Calculated properties

Compound, Symmetry, Case, Theory, Result, experimental value
NbWMoSi6, Fmm2, -2.4% biaxial strain in the (001) plane, r2SCAN, average volume per atom 13.2 Å³ per atom, -
ordered MoSe0.25Te1.75, P3m1, +0.5% (0001) biaxial strain, LDA, orientationally averaged effective hole mass (harmonic average) 1.206 mₑ; strain energy Es 0.667 meV atom⁻¹; ⟨σ∥⟩ (tension positive) 0.862 GPa, -
HfWO5, I4mm, -, PBEsol, calculated VBM–CBM gap 1.48 eV, -
ScBi2FeO6, R3, -, PBE, largest single-site spin moment (m_max) 3.951 μ_B, -
Pt2Ir2SiGe3, Pm, -, PET-OMat-S (machine-learned potential), lowest optical phonon frequency at Γ (imaginary shown as negative) 59.35 1/cm, -
Ag3IBr2, P-3m1, -, GFN1-xTB (tight binding), elastic stiffness constant C33 61.33 GPa; elastic stiffness constant C44 16.47 GPa, -
α-Al2O3, R-3c, at 9 GPa, rigid-ion Morse (force field), average volume per atom 8.1 Å³ per atom, Al2O3 (R-3c) at ambient pressure: volume = 8.47 Å³/atom (diffraction)
Nb6InSn, Pm-3, -, MACE-MPA-0 (machine-learned potential), average volume per atom 19.0 Å³ per atom, -